compound & symmetry & case & lab value & method & remark & result \\
\hline
monoclinic Ag$_2$HgSiS$_2$Se$_2$ & C2 & substitutional tellurium impurity at the selenium site, substituted fraction x = 1/8 & - & HISS & - & calculated widest gap near the Fermi level 1.473 eV; calculated gap between filled and empty levels 1.473 eV \\
cubic MgZn$_3$Se$_4$ & P-43m & neutral selenium-site vacancy, 32 atoms/cell & - & r²SCAN & - & calculated widest gap near the Fermi level 2.326 eV; calculated gap between filled and empty levels 2.326 eV \\
Sc7CoCl12 & R-3 & Ti substituting for Sc (next to 5 Cl and 1 Co), 1 in 14 & - & r2SCAN+rVV10 & - & calculated widest gap near the Fermi level 0.361 eV; calculated gap between filled and empty levels 0.361 eV \\
Pb4Sn4Se3Te5 & Cm & Ge substituting for Pb (site 1 of 3), 1 in 8 & - & HSE & - & calculated widest gap near the Fermi level 0.776 eV; calculated gap between filled and empty levels 0.776 eV \\
orthorhombic GaAl$_6$P$_3$As$_4$ & Imm2 & neutral aluminum-site vacancy (site 1 of 6), 28 atoms/cell & - & MS1 & - & calculated widest gap near the Fermi level 1.079 eV; calculated gap between filled and empty levels 0.000 eV \\
monoclinic AsOF & P2$_1$/c & - & - & LDA & - & calculated widest gap near the Fermi level 3.937 eV; calculated gap between filled and empty levels 3.937 eV \\
SrPS3 & P21/c & - & - & rMGGAC & - & calculated widest gap near the Fermi level 4.029 eV; calculated gap between filled and empty levels 4.029 eV \\
monoclinic KYSiS$_4$ & P2$_1$ & substitutional zirconium impurity at the yttrium site, substituted fraction x = 1/4 & - & TASK & - & calculated widest gap near the Fermi level 2.502 eV; calculated gap between filled and empty levels 0.934 eV \\
RbMg4Sb3 & R-3m & - & - & GGA-PBEsol & - & calculated widest gap near the Fermi level 0.595 eV; calculated gap between filled and empty levels 0.595 eV \\
wolframite-type MgMoO$_4$ & - & substitutional manganese impurity at the molybdenum site, substituted fraction x = 1/4 & undoped MgMoO4 (C2/m): band gap = 4.97 eV (single crystal, optical absorption edge) & HSE & doubtful & calculated widest gap near the Fermi level 1.746 eV \\
delafossite CuInO$_2$ & R-3m & substitutional yttrium impurity at the indium site, substituted fraction x = 1/7 & - & BEEF-vdW & - & calculated widest gap near the Fermi level 0.825 eV; calculated gap between filled and empty levels 0.825 eV \\
palmierite-type Sr$_3$V$_2$O$_8$ & - & substitutional phosphorus impurity at the vanadium site, substituted fraction x = 1/8 & undoped Sr3V2O8 (R-3m): optical gap = 3.75 eV (powder, diffuse reflectance edge) & N12-SX & - & calculated widest gap near the Fermi level 5.410 eV; calculated gap between filled and empty levels 5.410 eV \\
Zn3Al2O6 & R3m & neutral Zn vacancy (site 1 of 3), 44-atom cell & - & DD-RSH-CAM & doubtful & calculated widest gap near the Fermi level 2.880 eV \\
monoclinic CaPb$_2$SnTe$_4$ & P2/m & substitutional gallium impurity at the tin site, substituted fraction x = 1/4 & - & r²SCAN & - & calculated widest gap near the Fermi level 0.674 eV; calculated gap between filled and empty levels 0.000 eV \\
monoclinic K$_2$SrThSe$_4$ & P2/m & neutral oxygen interstitial defect, 32 atoms/cell & - & r²SCAN & - & calculated widest gap near the Fermi level 2.380 eV; calculated gap between filled and empty levels 2.380 eV \\
tetragonal SiS$_2$ & I-42d & substitutional copper impurity at the silicon site, substituted fraction x = 1/8 & - & CAM-B3LYP & - & calculated widest gap near the Fermi level 3.517 eV; calculated gap between filled and empty levels 0.000 eV; net spin moment of the cell 1 μB; largest spin moment on one atom 0.137 μB \\
orthorhombic Pb$_3$O$_4$ & Pbam & substitutional boron impurity at the oxygen site (4-fold site), substituted fraction x = 1/16 & undoped Pb3O4 (red lead, P42/mbc): band gap = 2.14 eV & HSE & doubtful: the cell may not be fully relaxed & calculated widest gap near the Fermi level 0.664 eV; calculated gap between filled and empty levels 0.664 eV \\
monoclinic Ga$_2$AlAs$_2$Sb & Pm & neutral antimony on the arsenic site (site 3 of 4), 24 atoms/cell & - & r²SCAN & - & calculated widest gap near the Fermi level 0.641 eV; calculated gap between filled and empty levels 0.641 eV \\
Pb4SnS5 & C2/m & - & Pb0.8Sn0.2S (alloy, Pnma): band gap = 1.22 eV (295 K, diffuse reflectance) & r2SCAN+rVV10 & - & calculated widest gap near the Fermi level 0.303 eV; calculated gap between filled and empty levels 0.303 eV \\
trigonal LiYMo$_3$O$_8$ & P3m1 & - & - & HISS & - & calculated widest gap near the Fermi level 3.104 eV; calculated gap between filled and empty levels 3.104 eV \\
tetragonal LuGe$_2$TaO$_8$ & I-4 & - & - & HSE & - & calculated widest gap near the Fermi level 5.177 eV; calculated gap between filled and empty levels 5.177 eV \\
t-HfO$_2$ & - & substitutional tungsten impurity at the hafnium site, with 25% tungsten & undoped HfO2 (phase not stated): band gap = 5.8 eV (approximate value) & HSE & - & calculated widest gap near the Fermi level 2.902 eV; calculated gap between filled and empty levels 2.902 eV; net spin moment of the cell 2 μB \\
γ-TeO$_2$ & - & substitutional palladium impurity at the tellurium site, with 25% palladium & undoped TeO2 (amorphous): optical gap = 3.79 eV (bulk glass) & r²SCAN & - & calculated widest gap near the Fermi level 1.863 eV; calculated gap between filled and empty levels 0.000 eV \\
tetragonal MgZn$_5$O$_6$ & P-4m2 & - & - & PBEsol+D3(BJ) & - & calculated widest gap near the Fermi level 0.911 eV; calculated gap between filled and empty levels 0.911 eV \\
triclinic Zn$_4$NiP$_7$ & P1 & closely spaced dopants & - & HSE & - & calculated widest gap near the Fermi level 0.342 eV; calculated gap between filled and empty levels 0.342 eV \\
wurtzite InP & P6$_3$mc & - & InP (P63mc): band gap = 1.42 eV (nanostructure, 300 K, photoluminescence) & LDA & - & calculated widest gap near the Fermi level 0.414 eV; calculated gap between filled and empty levels 0.414 eV \\
chalcopyrite AgAlS$_2$ & - & substitutional scandium impurity at the silver site, substituted fraction x = 1/8 & undoped AgAlS2 (chalcopyrite, I-42d): band gap = 3.13 eV & HSE & doubtful: the moment doesn't fit the electron count, so bands are partly filled on this k-mesh & calculated widest gap near the Fermi level 2.633 eV; calculated gap between filled and empty levels 0.000 eV; net spin moment of the cell 1.75 μB; largest spin moment on one atom 0.831 μB \\
zincblende MgSe & - & substitutional silicon impurity at the magnesium site, with 3.7% silicon & undoped MgSe (zinc blende, F-43m): band gap = 4.05 eV (300 K) & HSE & - & calculated widest gap near the Fermi level 1.651 eV; calculated gap between filled and empty levels 1.651 eV \\
rhombohedral InAlN$_2$ & R3m & - & Al0.5In0.5N (alloy, wurtzite, P63mc): optical gap = 2.56 eV (film, sputtered on sapphire, degenerate n-type 10^20-10^21 cm-3, Burstein-Moss shifted) & HLE17 & - & calculated widest gap near the Fermi level 1.002 eV; calculated gap between filled and empty levels 1.002 eV \\
monoclinic MgCd$_3$ZnTe$_5$ & Cm & neutral zinc on the cadmium site (site 1 of 3), 30 atoms/cell & - & GGA-PBEsol & - & calculated widest gap near the Fermi level 0.864 eV; calculated gap between filled and empty levels 0.864 eV \\
rhombohedral Ba$_4$NiO$_6$ & R-3c & neutral nickel self-interstitial, 44 atoms/cell & - & HSE & - & calculated widest gap near the Fermi level 2.471 eV; calculated gap between filled and empty levels 2.471 eV; net spin moment of the cell 4 μB; largest spin moment on one atom 1.557 μB \\
trigonal W$_4$STe$_7$ & P3m1 & neutral sulfur on the tellurium site (site 1 of 7), 36 atoms/cell & - & HSEsol & - & calculated widest gap near the Fermi level 0.397 eV; calculated gap between filled and empty levels 0.397 eV \\